Computed values

crystal; symmetry; case; theory; remark; volume [Å³ per atom]; experiment
ZrSnS4; Pc, #7; -; DFT-PBEsol; -; 20.4; -
AlGaP2; P-4m2, #115; -; GFN1-xTB (tight binding); -; 21.9; -
Zn4S3Se; P3m1, #156; -; SCAN; doubtful: the cell isn't fully relaxed; 20.1; -
HgMn3Te4; P-3m1; -; DFT-PBEsol; -; 23.5; -
TaMo3Se8; Imm2, #44; -; PBE+D3(BJ); -; 20.0; -
Sn4S3Se5; Cm, #8; biaxial ε∥ = -2%, (100) plane; DFT (LDA); -; 23.2; -
ZrHf3O8; C2/m, #12; at 6 gigapascals; DFT (LDA); -; 11.9; -
AlGaZnO4; R3m, #160; -; DFT (LDA); -; 10.1; -
1T-NbSe2; -; biaxial ε∥ = -1.5%, (0001) plane; optB88-vdW; -; 22.1; unstrained NbSe2 (P-6m2): volume 22.24 Å³/atom (diffraction)
RuCo2NiSi8; R3m; at 7.5 GPa; PET-OMAD-S (machine-learned potential); -; 12.6; -
Zn4S3Te; Cm, #8; at 4 gigapascals; Stillinger-Weber (force field); -; 21.2; -
Fe3GaN; Pm-3m, #221; -; MACE-MPA-0 (machine-learned potential); -; 10.6; -
Ba2YCu3O8; P4/mmm, #123; -; DFT (r2SCAN); -; 12.3; -
Na2MnZnSb2; P-4m2, #115; biaxial ε∥ = +2%, (001) plane; DFT-PBE; -; 25.1; -
cubic perovskite CaFeO3; -; -; DFT-PBE; -; 10.8; -
LaFePS; P4/nmm, #129; -; DFT-PBEsol; -; 17.7; -
La3AgSnS7; P6_3, #173; -; DFT-PBE; -; 24.1; -
Zn8Se2Te3S3; Pm; -; DFT-PBE; -; 24.4; -
WN; P63mc; -; DFT (LDA); -; 11.3; WN (P-6m2): volume 10.23 Å³/atom (diffraction)
MgCdZn2O4; Pm; -; DFT-PBE; -; 13.5; -
ZnB4Pb; Pmmm, #47; -; DFT (r2SCAN); -; 11.7; -
Al4Sb3P; P-43m; -; optB88-vdW; -; 27.9; -
MgCo6Ge6; P6/mmm, #191; biaxial ε∥ = +0.5%, (10-10) plane; DFT-PBE; -; 13.3; unstrained MgCo6Ge6 (P6/mmm): volume 13.27 Å³/atom (diffraction)
GeO2; I4_1/amd, #141; -; SevenNet-l3i5 (machine-learned potential); -; 10.9; GeO2 (P42/mnm): volume 9.26 Å³/atom (diffraction)
Ba2TiVO6; P4/mmm, #123; -; DFT (r2SCAN); -; 12.5; -
Hf3TiN4; C2/m, #12; -; DFT-PBE; -; 11.3; -
BaSrCuO3; Imm2, #44; biaxial ε∥ = -2.25%, (001) plane; DFT-PBEsol; -; 15.2; -
Mn3Ge; Pm-3m, #221; -; PET-OMat-S (machine-learned potential); -; 12.2; -
CoNiAu2Sn4; P2/m; +2% biaxial strain in the (100) plane; PET-OMat-S (machine-learned potential); -; 20.5; -
Zr3Sc; Pm-3m, #221; -; DFT-PBE; -; 23.3; -
Pt2Ag2AlAs; P4mm; +1% biaxial strain in the (100) plane; PET-OMat-S (machine-learned potential); -; 17.8; -
LiInPCl; P-6m2, #187; -; DFT-PBE; -; 27.0; -